{"compound": "tetragonal InRuNi2C", "space_group": "P4/mmm, tetragonal", "method": "MACE-MPA-0 (machine-learned potential)", "remark": "without LO-TO splitting", "top zone-centre optical mode [cm-1]": 390}
{"compound": "monoclinic Sn3Sc2Se3Te3", "space_group": "C2/m, monoclinic", "method": "MACE-MPA-0 (machine-learned potential)", "remark": "without LO-TO splitting", "top zone-centre optical mode [cm-1]": 173}
{"compound": "AlB2-type WB2", "space_group": "P6/mmm", "method": "DFT-PBEsol", "remark": "without LO-TO splitting", "top zone-centre optical mode [cm-1]": 859}
{"compound": "tetragonal LaAu2Cu2", "space_group": "I4/mmm, tetragonal", "method": "DFT-PBEsol", "remark": "without LO-TO splitting", "top zone-centre optical mode [cm-1]": 178}
{"compound": "Pb2ZrO6", "space_group": "P-3m1", "method": "MACE-MPA-0 (machine-learned potential)", "remark": "without LO-TO splitting", "top zone-centre optical mode [cm-1]": 473}
{"compound": "monoclinic C8H10N2", "space_group": "P21/c, monoclinic", "method": "r2SCAN+D3(BJ)", "remark": "without LO-TO splitting", "top zone-centre optical mode [cm-1]": 3106}
{"compound": "Ta2Pt2AlIn", "space_group": "P-4m2", "method": "SevenNet-l3i5 (machine-learned potential)", "remark": "without LO-TO splitting", "top zone-centre optical mode [cm-1]": 279}
{"compound": "tetragonal WMo2SiN2", "space_group": "P4mm, tetragonal", "method": "PET-OMat-S (machine-learned potential)", "remark": "without LO-TO splitting", "top zone-centre optical mode [cm-1]": 530}
{"compound": "monoclinic TiCrNb2C4", "space_group": "C2/m, monoclinic", "method": "MACE-MPA-0 (machine-learned potential)", "remark": "without LO-TO splitting", "top zone-centre optical mode [cm-1]": 670}
{"compound": "orthorhombic IrPTe", "space_group": "Pmn21, orthorhombic", "method": "MACE-MPA-0 (machine-learned potential)", "remark": "without LO-TO splitting", "top zone-centre optical mode [cm-1]": 320}
{"compound": "tetragonal LuZrBi", "space_group": "P4/nmm, tetragonal", "method": "PET-OMat-S (machine-learned potential)", "remark": "without LO-TO splitting", "top zone-centre optical mode [cm-1]": 194}
{"compound": "orthorhombic Ir2NbVO8", "space_group": "Pmmm, orthorhombic", "method": "PET-OMat-S (machine-learned potential)", "remark": "without LO-TO splitting", "top zone-centre optical mode [cm-1]": 734}
{"compound": "monoclinic KVS2O8", "space_group": "C2/m, monoclinic", "method": "PET-OMat-S (machine-learned potential)", "remark": "without LO-TO splitting", "top zone-centre optical mode [cm-1]": 1213}
{"compound": "orthorhombic W2Ru5Cu", "space_group": "Amm2, orthorhombic", "method": "DFT-HSE06", "remark": "without LO-TO splitting", "top zone-centre optical mode [cm-1]": 262}
{"compound": "monoclinic Zr2S3Se", "space_group": "Pm, monoclinic", "method": "rev-vdW-DF2", "remark": "without LO-TO splitting", "top zone-centre optical mode [cm-1]": 316}
{"compound": "orthorhombic La3Rh4Sn4", "space_group": "Immm, orthorhombic", "method": "PET-OMAD-S (machine-learned potential)", "remark": "doubtful: it relaxed to a cell whose proportions differ from the given one's by over 8%; without LO-TO splitting", "top zone-centre optical mode [cm-1]": 214}
{"compound": "hexagonal MoNi7", "space_group": "P-6m2, hexagonal", "method": "HSE12s", "remark": "without LO-TO splitting", "top zone-centre optical mode [cm-1]": 292}
{"compound": "tetragonal Hf2Ti2BiSb", "space_group": "I4mm, tetragonal", "method": "DFT-r2SCAN", "remark": "without LO-TO splitting", "top zone-centre optical mode [cm-1]": 297}
{"compound": "trigonal Ni2AuIn2", "space_group": "P3m1, trigonal", "method": "DFT-PBEsol", "remark": "without LO-TO splitting", "top zone-centre optical mode [cm-1]": 236}
{"compound": "Ti4Ni3", "space_group": "P6/mmm", "method": "DFT-PBEsol", "remark": "without LO-TO splitting", "top zone-centre optical mode [cm-1]": 371}
{"compound": "tetragonal HfTiMoCo", "space_group": "P4mm, tetragonal", "method": "DFT-PBEsol", "remark": "without LO-TO splitting", "top zone-centre optical mode [cm-1]": 266}
{"compound": "rhombohedral Ni2PdIn4", "space_group": "R-3m, rhombohedral", "method": "DFT-PBEsol", "remark": "without LO-TO splitting", "top zone-centre optical mode [cm-1]": 194}
{"compound": "cubic TaPt", "space_group": "Pm-3m, cubic", "method": "DFT-PBEsol", "remark": "without LO-TO splitting", "top zone-centre optical mode [cm-1]": 35}
{"compound": "NaBa3Ta2O9", "space_group": "P-3m1", "method": "MACE-MPA-0 (machine-learned potential)", "remark": "without LO-TO splitting", "top zone-centre optical mode [cm-1]": 777}
{"compound": "cubic Hf3Sn", "space_group": "Pm-3n, cubic", "method": "PET-OMat-S (machine-learned potential)", "remark": "without LO-TO splitting", "top zone-centre optical mode [cm-1]": 202}
{"compound": "tetragonal SrAuZn2Ga", "space_group": "I4mm, tetragonal", "method": "DFT-HSE06", "remark": "without LO-TO splitting", "top zone-centre optical mode [cm-1]": 181}
{"compound": "trigonal NbTa3Co7Cu", "space_group": "P3m1, trigonal", "method": "PET-OMat-S (machine-learned potential)", "remark": "without LO-TO splitting", "top zone-centre optical mode [cm-1]": 356}
{"compound": "K2PdH6", "space_group": "Fm-3m", "method": "DFT-PBEsol", "remark": "without LO-TO splitting", "top zone-centre optical mode [cm-1]": 1955}
{"compound": "monoclinic LiTa3O8", "space_group": "P21/c, monoclinic", "method": "MACE-MPA-0 (machine-learned potential)", "remark": "without LO-TO splitting", "top zone-centre optical mode [cm-1]": 900}
{"compound": "orthorhombic InAlBP3", "space_group": "Imm2, orthorhombic", "method": "MACE-MPA-0 (machine-learned potential)", "remark": "without LO-TO splitting", "top zone-centre optical mode [cm-1]": 463}
{"compound": "cubic Ti3PbO", "space_group": "Pm-3m, cubic", "method": "DFT-PBEsol", "remark": "without LO-TO splitting", "top zone-centre optical mode [cm-1]": 494}
{"compound": "SiO2", "space_group": "P21/c", "system": "-2.25% biaxial strain in the (100) plane", "expt.": "unstrained SiO2 (rutile (stishovite), P42/mnm): highest zone-centre phonon = 967 cm⁻¹ (Raman scattering)", "method": "DFT-r2SCAN", "remark": "without LO-TO splitting", "top zone-centre optical mode [cm-1]": 1274}